DFT results

At the r2SCAN+rVV10 level, CsBeAlTe2Se (C2221) shows a mass density of 4.34 g/cm3, a decomposition energy ΔE_d (compound minus competing phases) of 102 meV per atom and a cohesion energy of 3.57 eV atom⁻¹.
At the r2SCAN level, Mg6ZnIn5 (P2/m, monoclinic) shows a bulk modulus B_0 of 49 GPa.
According to r2SCAN+rVV10, Cs2K2MgIn2As4 (Pbcm, orthorhombic) has an elongation of the crystal's equilibrium form of 2.4, a flatness of the equilibrium crystal shape of 1.16, a fraction of the Wulff shape covered by the predominant {hkl} family of 31 %, a weighted surface energy of the Wulff shape of 0.31 J/m^2, a formation energy of a 5 nm nanoparticle of -0.583 eV atom⁻¹ and a particle sphericity from the Wulff construction of 0.84.
According to HSE06, otavite (CdCO3) (R-3c) has a theoretical bandgap energy of 4.8 eV.
At the r2SCAN level, the inverse trirutile Cr2WO6 (110) surface (P42/mnm, tetragonal) shows an IP of 6.5 eV.
At the r2SCAN level, Ti2GeO6 (P321, trigonal) shows a volume per atom of 10 Å³/atom.
According to r2SCAN, Cd5OS4 (I-4m2, tetragonal) has a bulk modulus B_0 of 67 GPa.
According to r2SCAN, the (21-1) surface of GdCu2O4 (C2/c) has an IP of 5.0 eV.
At the r2SCAN+U level, TaV2O6 (P1, triclinic) shows a total magnetic moment per atom of 0.0 μB/atom.
At the r2SCAN level, MgCrTi2N4 (I-4m2, tetragonal) shows a formation energy from the elements of -1.5 eV atom⁻¹.
According to r2SCAN, MnZn2P2 (P-3m1, trigonal) has a site magnetic moment (max.) of 4.35 μB, a volume magnetization μ_0M of 0.00 T and an E(lowest non-FM order) − E(FM) of -34 meV per magnetic atom.
At the r2SCAN+U level, LiMg3Ti7PO16 (P1, triclinic) shows a volume per atom of 11 Å³/atom.
At the r2SCAN level, the Rb4Sc14Se14S7 (3-1-27) surface (R3, rhombohedral) shows a γ_surf of 0.4 J/m^2.
Experiment gives SrO (Fm-3m) a smallest direct gap of 5.79 eV (at X, at an unstated temperature, by optical measurements, on a single crystal) and a density of 5.1 g/cm³ (cubic, 298 K). According to r2SCANh, NaCl-type strontium oxide has a theoretical minimum direct energy gap of 4.69 eV, a mass density of 5.03 g/cm3 and a decomposition energy ΔE_d (compound minus competing phases) of -834 meV per atom.
At the HSE06 level, AcNb3O9 (Pna21, orthorhombic) shows a theoretical minimum direct energy gap of 3.67 eV.
According to HSE06, Ba2Zr2TiO8 (Cm, monoclinic) has a theoretical bandgap energy of 4.2 eV.